Computed values

- MgLi₇ [No. 229]: PET-MAD-S 1.6 (machine-learned potential) Hill-averaged shear modulus GH 5.42 GPa, Hill-averaged Young's modulus 14.40 GPa, single-crystal elastic constant C11 15.72 GPa, single-crystal elastic constant C12 13.01 GPa, single-crystal elastic constant C44 12.33 GPa, highest Gamma-point phonon wavenumber of the calculated cell 315.6 cm-1
- Ga₂InScN₄ [No. 6]: DFT-PBEsol Hill-averaged shear modulus GH 66.92 GPa, Hill-averaged Young's modulus 176.0 GPa, mixing enthalpy with respect to Pmn21 InGaN₂ and Pmn21 ScGaN₂ 9.158 meV/atom
- Ta₂SnCaO₇ [No. 74]: SevenNet-0 (machine-learned potential) Hill-averaged shear modulus GH 79.93 GPa, Hill-averaged Young's modulus 202.9 GPa, highest Gamma-point phonon wavenumber of the calculated cell 826.4 cm-1, Poisson's ratio νH in the Hill approximation 0.269, polycrystalline longitudinal elastic wave velocity vl 6.018 km s⁻¹, transverse acoustic velocity vT in polycrystalline form 3.382 km s⁻¹
- Sc4AlGaN6 [C2/m]: r²SCAN+D3(BJ) Hill-averaged shear modulus GH 152.8 GPa, Hill-averaged Young's modulus 374.0 GPa, mixing enthalpy with respect to Immm Sc₂AlN₃ and Immm Sc₂GaN₃ -1.049 meV/atom, Poisson's ratio νH in the Hill approximation 0.224, polycrystalline longitudinal elastic wave velocity vl 9.494 km s⁻¹, transverse acoustic velocity vT in polycrystalline form 5.665 km s⁻¹
- Nb₃Ti₂HfC₆ [No. 12]: MACE-MPA-0 (machine-learned potential) Hill-averaged shear modulus GH 190.0 GPa, Hill-averaged Young's modulus 468.0 GPa, highest Gamma-point phonon wavenumber of the calculated cell 714.4 cm-1
- In3Ga2P4As [Imm2]: PET-OMAD-S+D3(BJ) (machine-learned potential) Hill-averaged shear modulus GH 32.75 GPa, Hill-averaged Young's modulus 85.28 GPa, Poisson's ratio νH in the Hill approximation 0.302, empirical Vickers hardness estimate 4.945 GPa, polycrystalline longitudinal elastic wave velocity vl 4.846 km s⁻¹, transverse acoustic velocity vT in polycrystalline form 2.580 km s⁻¹
- Al₂Ga₃PAs₄ [No. 160]: SevenNet-l3i5 (machine-learned potential) Hill-averaged shear modulus GH 31.91 GPa, Hill-averaged Young's modulus 82.35 GPa, single-crystal elastic constant C11 113.3 GPa, single-crystal elastic constant C12 44.84 GPa, single-crystal elastic constant C13 37.10 GPa, single-crystal elastic constant C33 124.1 GPa
- FeTa [No. 221]: PET-OMat-S (machine-learned potential) Hill-averaged shear modulus GH 59.69 GPa, Hill-averaged Young's modulus 163.4 GPa, ΔE_mix vs. Im3̄m Ta and Im3̄m Fe -159.7 meV/atom, Poisson's ratio νH in the Hill approximation 0.369, polycrystalline longitudinal elastic wave velocity vl 4.580 km s⁻¹, transverse acoustic velocity vT in polycrystalline form 2.089 km s⁻¹ [experiment: Ta0.5Fe0.5 (alloy, R-3m): Young's modulus = 271 GPa (nanoindentation)]
- CaSrF₄ [No. 123]: DFT-r2SCAN Hill-averaged shear modulus GH 38.48 GPa, Hill-averaged Young's modulus 99.67 GPa, single-crystal elastic constant C11 129.8 GPa, single-crystal elastic constant C12 61.67 GPa, single-crystal elastic constant C13 49.01 GPa, single-crystal elastic constant C33 150.8 GPa
- Bi₂In₂Ni₃ [No. 12]: SevenNet-l3i5 (machine-learned potential) Hill-averaged shear modulus GH 24.88 GPa, Hill-averaged Young's modulus 68.29 GPa, Poisson's ratio νH in the Hill approximation 0.372, polycrystalline longitudinal elastic wave velocity vl 3.516 km s⁻¹, transverse acoustic velocity vT in polycrystalline form 1.586 km s⁻¹, Debye temperature (elastic) 197.0 K
- HgCd₄S₅ [No. 160]: Stillinger-Weber (force field) Hill-averaged shear modulus GH 37.59 GPa, Hill-averaged Young's modulus 93.94 GPa, single-crystal elastic constant C11 115.8 GPa, single-crystal elastic constant C12 37.19 GPa, single-crystal elastic constant C13 34.14 GPa, single-crystal elastic constant C33 120.0 GPa
- Si4Sn3Ge [Fmm2]: DFT-PBE Hill-averaged shear modulus GH 38.32 GPa, Hill-averaged Young's modulus 94.35 GPa, highest Gamma-point phonon wavenumber of the calculated cell 407.5 cm-1, mixing enthalpy with respect to Pmma SiGe and Pmma SiSn 7.902 meV/atom